formula; symmetry; system; method; remark; result; experiment
Pb2HfNbO6; Pmm2; -; DFT-PBEsol; -; lowest zone-centre optic mode frequency (negative when imaginary) -31.97 cm-1; -
KNaTiO3; C2/c; -1.5% uniaxial strain along [010]; PET-OMAD-S (machine-learned potential); -; "strain-induced change in total energy 0.831 meV atom⁻¹; axial stress under uniaxial loading (tensile positive) -1.323 GPa"; -
B2NP; R3m; +2% biaxial strain in the (0001) plane; GW (G0W0@PBE); -; calculated Eg^dir 2.273 eV; -
ordered SnS0.5Se0.5; Pmm2; -; PET-OMAD-S (machine-learned potential); -; formation energy from the elements -0.44 eV/atom; -
ordered BeIr2Ga0.5Al0.5; R-3m; -; PET-OMat-S (machine-learned potential); -; formation energy from the elements -0.63 eV/atom; -
ordered Zr0.2Ti0.8N; R-3m; +1.6% biaxial strain in the (0001) plane, other dimensions held; MACE-MPA-0 (machine-learned potential); -; "strain-induced change in total energy 9.156 meV atom⁻¹; mean in-plane stress (negative in compression) 8.781 GPa"; -
ordered Mg0.5Zn0.5O; R-3m; -; PBE+D3; -; ΔE relative to R3m -2.29 meV atom⁻¹; -
YBi2O4Cl; P4/mmm; +2.25% biaxial strain in the (110) plane; DFT (LDA); -; volume 16.6 Å^3/atom; unstrained YBi2O4Cl (P4/mmm): volume = 16.46 Å³/atom (diffraction)
Ba3PSb; Pmm2; -; DFT-PBEsol; -; calculated Eg 0.24 eV; -
MgZr2O5; Cmcm; -; DFT-r2SCAN; -; "mass density 4.418 g/cc; average nearest-neighbor distance ⟨dNN⟩ 2.028 angstrom; lattice parameter a 3.976 angstrom; unit cell dimension b 10.38 angstrom; lattice parameter c 10.45 angstrom; ⟨dNN⟩ (Zr site, 6-fold coordination) 2.109 angstrom"; -
InNO4; P3221; -; DFT-PBE; -; electron band mass 0.33 m_0; -
vanadium diselenide; P-3m1; -; PBE+D3(BJ); -; volume 18.8 Å^3/atom; -
CdSrCuO3; Imm2; -; SevenNet-l3i5 (machine-learned potential); without LO-TO splitting; highest Γ-point phonon frequency 553 cm-1; -
NbSe2; -; sheet, on the lattice of NbS2; DFT-PBE; -; lowest zone-centre optic mode frequency (negative when imaginary) 127.0 cm-1; -
GeY2S4; I-4m2; +2.25% uniaxial strain along [001]; MACE-MPA-0 (machine-learned potential); -; "strain-induced change in total energy 4.265 meV atom⁻¹; axial stress under uniaxial loading (tensile positive) 2.427 GPa"; -
CsKCdSe2; P-4m2; -; DFT (LDA); -; lowest zone-centre optic mode frequency (negative when imaginary) 58.26 cm-1; -
ordered Cs0.5Rb0.5SrCl3; Amm2; -1% biaxial strain in the (001) plane; DFT-r2SCAN; -; "lattice parameter a 10.71 angstrom; unit cell dimension b 4.285 angstrom; lattice parameter c 14.44 angstrom; mass density 3.039 g/cc; average nearest-neighbor distance ⟨dNN⟩ 2.977 angstrom; minimum first-shell distance around Sr 2.846 angstrom"; -
BiPb2TaO6; Fm-3m; -; DFT (LDA); -; volume 15.1 Å^3/atom; -
NbSiC2; P63mc; -; SevenNet-0 (machine-learned potential); without LO-TO splitting; highest Γ-point phonon frequency 790 cm-1; -
4H-Ge; P63/mmc; +3% biaxial strain in the (0001) plane; PET-OMat-S (machine-learned potential); -; "strain-induced change in total energy 17.23 meV atom⁻¹; mean in-plane stress (negative in compression) 3.633 GPa"; -
γ′-Cu3Al; -; -3% biaxial strain in the (001) plane; EAM (force field); doubtful: it relaxed to a cell whose proportions differ from the given one's by over 8%; volume 11.5 Å^3/atom; -
ilmenite-type sodium niobium oxide; R-3; -; DFT-PBEsol; -; volume 12.8 Å^3/atom; volume = 12.83 Å³/atom (diffraction)
ordered Cd0.5Zn0.5Ga2O4; F-43m; +1.2% uniaxial strain along [110]; DFT-PBEsol; -; electron band mass 0.21 m_0; -
CdAlGaTe4; I-4; -; DFT-r2SCAN; -; hole effective mass mh* harmonically averaged over directions 0.334 m_0; -